{"formula": "BiFeO3", "sg": "R-3c", "observed": "BiFeO3 (R3c): volume 12.46 Å³/atom (298 K, diffraction)", "xc": "GGA-PBEsol", "remark": "doubtful", "volume [Å^3/atom]": 11}
{"formula": "Cs4Au2Cu2TeSe2S", "sg": "P1", "xc": "GGA-PBEsol", "remark": "doubtful: it relaxed to a cell whose proportions differ from the given one's by over 8%", "volume [Å^3/atom]": 38}
{"formula": "Sc2CS", "sg": "R-3m", "xc": "r²SCAN", "volume [Å^3/atom]": 15}
{"formula": "IrNi6CuAg4", "sg": "Imm2", "xc": "PET-OMat-S (machine-learned potential)", "volume [Å^3/atom]": 13}
{"formula": "AgCu2Al4", "sg": "Fmm2", "xc": "r²SCAN", "volume [Å^3/atom]": 15}
{"formula": "K4Ag2Au2Se3S", "sg": "Imm2", "xc": "GGA-PBEsol", "volume [Å^3/atom]": 26}
{"formula": "Y2CoAl4Ge2", "sg": "I4/mmm", "xc": "N12", "volume [Å^3/atom]": 18}
{"formula": "YNi4Sb2", "sg": "P42/mnm", "xc": "PET-OMat-S (machine-learned potential)", "volume [Å^3/atom]": 16}